NaCl-type indium monoselenide, under an applied pressure of 1.5 GPa by PBEsol → volume 23.8 Å³ per atom
ordered LuTe0.5S0.5 (space group #166) by optB88-vdW → volume 23.3 Å³ per atom
AlGa2N2P (space group #156) by r2SCAN → volume 13.8 Å³ per atom
niobium tetratelluride (space group #124) by r2SCAN → volume 30.2 Å³ per atom [lab value: volume 28.88 Å³/atom (diffraction)]
ordered Hg0.2Cd0.8Te (space group #160) by LDA → volume 33.6 Å³ per atom
C6H9N5Pd (space group P-1), at 2 GPa by HSE06+D3(BJ) → volume 8.8 Å³ per atom [lab value: C6H9N5Pd (P-1) at ambient pressure: volume 10.02 Å³/atom (150 K, diffraction)]
Hf2Cr3Si (space group P63/mmc) by r2SCAN → volume 14.6 Å³ per atom
Cu2FeAl (space group Fm-3m) by AM05 (remark: not the ground state) → volume 12.1 Å³ per atom
Pb2Sn2HgS5 (space group R3m) by r2SCAN → volume 24.6 Å³ per atom
MoN4Na2Si (space group #82) by r2SCAN → volume 13.5 Å³ per atom
BaMgZn2 (space group R3m), +1% uniaxial strain along [0001] by r2SCAN → volume 27.7 Å³ per atom
Cd2Pb2Se5Sn (space group #160), R3m ordered phase, 25% dissimilar pairs by PET-OMat-S (machine-learned potential) → volume 27.0 Å³ per atom
Mo5NbTi (space group #42), ε_[010] = +0.5%, uniaxial by r2SCAN → volume 16.1 Å³ per atom
Ta4Au (space group Fmmm) by r2SCAN → volume 17.9 Å³ per atom
CV3 (space group #63) by r2SCAN → volume 10.8 Å³ per atom
Sr2AsF (space group R-3m) by HSE06 → volume 26.4 Å³ per atom
rhombohedral Al4C3 (space group R-3m) by SOGGA → volume 11.4 Å³ per atom [lab value: volume 11.42 Å³/atom (diffraction)]
Ag2CuF4 (space group #64), +1% (001) biaxial strain by r2SCAN → volume 15.5 Å³ per atom
AgBaFeNaO8V2 (space group #156) by r2SCAN → volume 12.9 Å³ per atom
GdNiPd3In (space group R3m) by PET-OMat-S (machine-learned potential) → volume 17.6 Å³ per atom
mu-Nb7Ni6, under an applied pressure of 20 GPa by PBEsol → volume 13.0 Å³ per atom
SrSn2Sb2 (space group R-3m) by MACE-MPA-0 (machine-learned potential) → volume 33.1 Å³ per atom
ordered In0.5Al0.5Se (space group #8) by r2SCAN → volume 27.6 Å³ per atom
HfZrW2C4 (space group P2/m) by r2SCAN → volume 11.4 Å³ per atom